First-principles data

Calculations on VRu2Hg [Fm-3m] (at 10 GPa) with HISS+SOC yield a DOS within ~0.2 eV of EF of 0.873 states/eV per atom and a mean Fermi velocity ⟨vF⟩ of 3.079 10⁵ m/s.

Calculations on tetragonal Ti3RuCN3 [P4mm] with vdW-DF2 yield a DOS within ~0.2 eV of EF of 0.450 states/eV per atom.

Calculations on fct iron platinum (lattice fixed to that of RuPt) with MS-PBEl yield a DOS within ~0.2 eV of EF of 0.617 states/eV per atom, a mean Fermi velocity ⟨vF⟩ of 5.544 10⁵ m/s, a near-EF spin polarization of -42.51 % and a maximum local spin moment of 3.156 μB. Measurements on FePt (P4/mmm) find an ordered moment of 2.8 μB (for Fe, by neutron diffraction, on a bulk sample).

With DFT-PBEsol, we obtain for RbNaTl2Si2 [P4mm] (remark: doubtful) a DOS within ~0.2 eV of EF of 0.267 states/eV per atom.